First-principles data

crystal & space group & system & method & remark & calculated lowest direct bandgap [eV] & lab value \\
\hline
perovskite KTO & - & (111)-plane biaxial strain: +0.8% & GW (G0W0 from LDA) & - & 4.217 & unstrained KTaO3 (Pm-3m): smallest direct gap = 4.35 eV (single crystal, spectroscopic ellipsometry) \\
Cd6 S5 Se1 & No. 12 & - & PBE & doubtful: the gap is so narrow that the bands may be crossed or inverted & 0.049 & - \\
Ge1 Hf1 O3 & No. 221 & - & vdW-DF-cx & - & 1.865 & - \\
Al3 As1 P2 & No. 156 & - & WC & - & 2.367 & - \\
Cd1 S4 Zn3 & No. 156 & - & PBE0@PBE & - & 3.279 & Cd0.25Zn0.75S (alloy, P63mc): band gap = 3.2 eV (film, optical absorption) \\
AlBN2 & Cm & -0.5% biaxial strain in the (001) plane & PW91 & - & 2.774 & - \\
Mg1 Pb3 S5 Sn1 & No. 107 & external pressure of 2 GPa & PBEsol & - & 0.296 & - \\
Mg3 O8 Zn5 & No. 6 & - & HSE06@PBE & - & 3.394 & - \\
Bi2Se2Te & - & sheet, -2% biaxial strain in its plane & PBE & - & 1.235 & - \\
Ga2AlBAs4 & Pm & -1.5% uniaxial strain along [100] & PBEsol0 & - & 1.994 & - \\
Cs1 Sb1 Se2 & No. 13 & - & HSE06@PBE & - & 2.174 & - \\
Ga3AlN4 & P3m1 & +1% biaxial strain in the (0001) plane, other dimensions held & GLLB-SC & - & 3.886 & Ga3AlN4 (alloy, P63mc): band gap = 3.95 eV (film, 106 nm, 300 K, spectroscopic ellipsometry) \\
O8 Si1 Ti1 Zr2 & No. 119 & +2% biaxial strain in (001), no Poisson relaxation & PBE & - & 3.424 & - \\
lithium iodate & No. 173 & - & HSE06@PBE & - & 5.115 & - \\
rubidium hexafluoroantimonate & No. 148 & (10$\bar{1}$0)-plane biaxial strain: -1.2% & GW (G0W0 from PBEsol) & - & 9.498 & - \\
Cd1 Mg1 O4 Zn2 & No. 156 & uniaxially strained by +2.25% along [11$\bar{2}$0] & GW (G0W0 from PBEsol) & - & 1.250 & - \\
K6 Nb1 O16 Ta1 & No. 5 & -3% biaxial strain in (001), no Poisson relaxation & HSE06@PBE & - & 5.388 & - \\
S2 Te1 Zn3 & No. 156 & - & PBEsol & - & 0.211 & - \\
ScInN2 & C2/m & +2.25% biaxial strain in the (001) plane & LDA & - & 2.142 & - \\
Si3 Sn1 & No. 160 & - & revTPSS & doubtful: the gap is so narrow that the bands may be crossed or inverted & 0.469 & - \\
Ge2SSe & Pmn21 & - & PBEsol & - & 1.014 & Ge2SSe (alloy, Pnma): smallest direct gap = 1.38 eV (polarised absorption and photoreflectance) \\
Ge5 Si10 Sn1 & No. 1 & -3.6% strain along [010], no Poisson relaxation & PBEsol & doubtful: the gap is so narrow that the bands may be crossed or inverted & 0.052 & - \\
table salt & - & - & PBE+D3 & - & 4.989 & optical gap = 7.9 eV (lowest absorption peak) \\
cubic perovskite rubidium zinc fluoride & No. 221 & (110)-plane biaxial strain: +1% & HSE06@PBE & - & 7.378 & - \\